Computed values

At the MACE-MPA-0 (machine-learned potential) level, Cd4HgSe5 (space group I-4) shows a volume of 30.5 Å³/atom.
According to PBEsol, K3NbO2SeS (space group Cmm2) has a volume of 27.8 Å³/atom.
At the OFR2 level, Sc3PtNi2 (space group P4/mmm) shows a volume of 16.1 Å³/atom.
At the HSE06+D3 level, HI3 (space group P21/m) (at 4.5 GPa) shows a volume of 28.7 Å³/atom.
At the PBEsol level, CaSnBi2O8 (space group Cmm2) shows a volume of 13.7 Å³/atom.
According to rev-vdW-DF2, Ta2WMoSe8 (space group P-6m2) (-0.8% uniaxial strain along [11-20]) has a volume of 21.2 Å³/atom.
According to r2SCAN, Cu4Hg2SiGeS4Se4 (space group P1) (-1.6% biaxial strain in the (010) plane) has a volume of 20.8 Å³/atom.
At the HSE06+D3 level, CH7P7O4 (space group Pc) (+1% biaxial strain in the (100) plane) shows a volume of 15.0 Å³/atom.
According to r2SCAN+D3(BJ), C24H12Br6 (space group P-1) (remark: doubtful: the cell isn't fully relaxed) has a volume of 13.8 Å³/atom.
According to SevenNet-l3i5 (machine-learned potential), Mg2Hg2ZnTe5 (space group I-4m2) has a volume of 34.6 Å³/atom.
At the HSE06 level, Lu5BiS4 (space group Immm) shows a volume of 21.6 Å³/atom.
At the rVV10 level, C8H4Cl2N2 (space group C2/c) (at 8 GPa) shows a volume of 9.3 Å³/atom. In the lab, C8H4Cl2N2 (C2/c) at ambient pressure shows a volume of 12.25 Å³/atom (120 K, diffraction).
At the PBEsol level, SrNbF6 (space group Fm-3m) (-1.2% uniaxial strain along [110]) shows a volume of 20.8 Å³/atom.
According to PBEsol, Hg2Mg5S4Se3 (space group R3m) has a volume of 24.9 Å³/atom.
At the MACE-MPA-0 (machine-learned potential) level, Sc2Rh4Zn2B (space group I4/mmm) shows a volume of 14.5 Å³/atom.
At the PBEsol level, sodium zinc antimonide (NaZnSb) (space group P4/nmm) (-1.5% biaxial strain in the (001) plane) shows a volume of 23.4 Å³/atom. Measurements on unstrained NaZnSb (P4/nmm) find a volume of 24.61 Å³/atom (diffraction).
At the PBEsol level, LiCo2Si (space group Fm-3m) shows a volume of 9.9 Å³/atom.
At the PBEsol level, La10Ag8LiZn (space group I4/mmm) shows a volume of 26.4 Å³/atom.
According to PBEsol, Pb2Cd2ZnSe5 (space group Cm) has a volume of 29.7 Å³/atom.
According to r2SCAN, cobalt monoboride (CoB) (space group I41/amd) (+1% biaxial strain in the (001) plane) has a volume of 7.7 Å³/atom. In experiments on unstrained CoB (Pnma), the volume is 7.86 Å³/atom (diffraction).
At the PET-OMat-S (machine-learned potential) level, Os2As2TeSe (space group P-1) shows a volume of 19.5 Å³/atom.
At the PBEsol level, iron diindium tetrasulfide (FeIn2S4) (space group I-4) (-0.5% biaxial strain in the (110) plane) shows a volume of 23.1 Å³/atom.
According to HSE06, B20 cobalt monosilicide (space group P213) (+2% uniaxial strain along [111]) has a volume of 10.4 Å³/atom.
According to BEEF-vdW, Au3Cd (space group I4/mmm) has a volume of 19.3 Å³/atom. As measured, Au3Cd (P4/mmm) has a volume of 17.46 Å³/atom (diffraction).